{"formula": "MgZnO2", "sg": "Pmn21", "case": "-0.8% biaxial strain in the (001) plane", "experiment": "MgZnO2 (alloy, P63mc): band gap = 4.5 eV (film)", "xc": "r²SCAN+D4", "theoretical band gap [eV]": 2.28}
{"formula": "NbMoSSe₃", "sg": "P3m1", "xc": "r²SCAN+D3(BJ)", "lattice constant a [Å]": 3.344, "lattice constant c [Å]": 12.75, "density [g/cm³]": 6.159, "mean distance to the nearest neighbour [Å]": 2.522}
{"formula": "Sc4HfZrCo6", "sg": "I4/mmm", "xc": "DFT-HSE06", "volume [Å³ per atom]": 16.5}
{"formula": "GaY2Ag", "sg": "Fm-3m", "case": "on the lattice of MgY2Ag", "xc": "SCAN", "density of states within about 0.2 eV of the Fermi level [states/eV per atom]": 0.594, "mean Fermi velocity [10⁵ m/s]": 3.753}
{"formula": "rock-salt CaTe", "sg": "Fm-3m", "case": "+4.5% biaxial strain in the (110) plane, other dimensions held", "experiment": "unstrained CaTe (Fm-3m): optical gap = 4.1 eV", "xc": "PBE0", "theoretical band gap [eV]": 3.13}
{"formula": "InAl5", "sg": "Pmmm", "xc": "DFT-PBEsol", "volume [Å³ per atom]": 17.8}
{"formula": "CsLiCdSe2", "sg": "I-4m2", "xc": "DFT-PBEsol", "elastic constant C13 [GPa]": 14.33, "elastic constant C33 [GPa]": 35.81, "elastic constant C44 [GPa]": 13.00, "Poisson's ratio (Hill average)": 0.245, "longitudinal speed of sound in a polycrystal [km/s]": 3.008, "transverse speed of sound in a polycrystal [km/s]": 1.749}
{"formula": "2H-cuprous aluminate", "sg": "P6₃/mmc", "case": "-0.8% biaxial strain in the (10-10) plane", "xc": "DFT-HSE06", "lowest optical phonon at the zone centre (negative if imaginary) [cm⁻¹]": 66.52}
{"formula": "SrLi₂SiSSe₃", "sg": "Cm", "xc": "GW (G₀W₀@r²SCAN)", "theoretical smallest direct gap [eV]": 3.740}
{"formula": "Zn₅S₄Se", "sg": "I4̄", "xc": "DFT-PBEsol", "static dielectric constant": 9.3}
{"formula": "Li₄BaAs₂", "sg": "R3̄m", "xc": "DFT-PBEsol", "electron effective mass [electron masses]": 0.39}
{"formula": "RbIrSe₂", "sg": "R3m", "xc": "PET-OMat-S (machine-learned potential)", "bulk modulus [GPa]": 54}
{"formula": "Bi₂SbAsSe₂Te₄", "sg": "Pm", "xc": "DFT (LDA)", "formation energy [eV per atom]": -0.18}
{"formula": "Cs₄Zn₄As₃P", "sg": "Imm2", "xc": "DFT-PBEsol", "remark": "doubtful", "electron effective mass [electron masses]": 0.34}
{"formula": "LiCuAl₂Se₄", "sg": "I4̄2m", "xc": "PET-OMat-S (machine-learned potential)", "elastic constant C44 [GPa]": 29.59, "Poisson's ratio (Hill average)": 0.299, "longitudinal speed of sound in a polycrystal [km/s]": 4.539, "transverse speed of sound in a polycrystal [km/s]": 2.431, "elastic Debye temperature [K]": 285.8}
{"formula": "Hg₂GeTe₄", "sg": "I4̄2m", "xc": "DFT-PBEsol", "remark": "without LO-TO splitting", "highest zone-center phonon [cm⁻¹]": 222}
{"formula": "LaAu₂Zn₂", "sg": "Fmmm", "xc": "DFT-PBEsol", "volume [Å³ per atom]": 20.3}
{"formula": "AlB₆N₄P₃", "sg": "R3m", "xc": "DFT-HSE06", "formation energy [eV per atom]": -0.47}
{"formula": "MgAg₂SiSe₄", "sg": "I4̄2m", "case": "+3% uniaxial strain along [001]", "xc": "DFT-r2SCAN", "remark": "without LO-TO splitting", "highest zone-center phonon [cm⁻¹]": 415}
{"formula": "Cs2LiAlCl6", "sg": "Fm-3m", "case": "at 1.5 GPa", "xc": "PBE0-1/3", "theoretical smallest direct gap [eV]": 6.916}
{"formula": "In₄SiGe₃O₁₄", "sg": "R3̄m", "xc": "DFT-PBEsol", "remark": "doubtful: the cell and its end members may not have kept one structure", "energy of mixing from In2Si2O7 and In2Ge2O7 in the Fd-3m structure [meV/atom]": -0.650}
{"formula": "TaIn₃", "sg": "I4/mmm", "xc": "optB88-vdW", "formation energy [eV per atom]": 0.32}
{"formula": "ZrRuFeSi", "sg": "F-43m", "xc": "r²SCAN+rVV10", "remark": "doubtful", "electron effective mass [electron masses]": 0.71}
{"formula": "CdTlF₆", "sg": "P1̄", "xc": "DFT (LDA)", "density of states within about 0.2 eV of the Fermi level [states/eV per atom]": 1.125}